compound, space group, case, functional, remark, result, measured
VMg2I6, "P-31m, no. 162", "two-dimensional (2D) nanosheet, 1 monolayer", HSE06+D3, -, conduction band minimum below the vacuum level 2.47 eV, -
Au12Ge, "Im-3, no. 204", "Cu_Au, 8.33% Cu-doped", HSE06 hybrid DFT, -, DOS within ~0.4 eV of EF 0.274 states/eV per atom, -
AlMn2Cr, "P4/mmm, no. 123", "V_Mn^{0}, 32-atom cell, chemical potentials of the pure elements", DFT (PBEsol), doubtful, ΔEf 1.61 eV, -
CaCsSbCl6, "P312, no. 149", -, DFT (PBEsol), -, me* 1.25 mₑ, -
paraelectric Al2BaO4, -, "Fe_Al, 25% Fe-doped", HSE06 hybrid DFT, -, computed largest Eg near the Fermi energy 4.725 eV; computed electronic gap between occupied and empty levels 4.725 eV; total spin magnetic moment of the cell 5 μ_B; maximum site-projected spin moment 4.097 μ_B, "Al2BaO4 (P63): optical gap 6.5 eV (roughly, at 10 K, by ultraviolet excitation spectroscopy, on a powder)"
Zr3RhCo2Ga3, -, "(10-10) film, about 12 Å thick (on the ordered crystal's own axes)", r2SCAN meta-GGA, -, DOS within ~0.2 eV of EF 0.683 states/eV per atom, -
Au6LuY, "Pmm2, no. 25", -, PET-OMat-S (machine-learned potential), -, polycrystalline transverse sound velocity 1.409 km s⁻¹; elastic-constant Debye temperature TD 175.0 K, -
HfZrCu2Sn4, P4mm, "Sc substituting for Zr, 1 in 4", HSE06 hybrid DFT, -, substitution energy E_sub -0.03 eV, -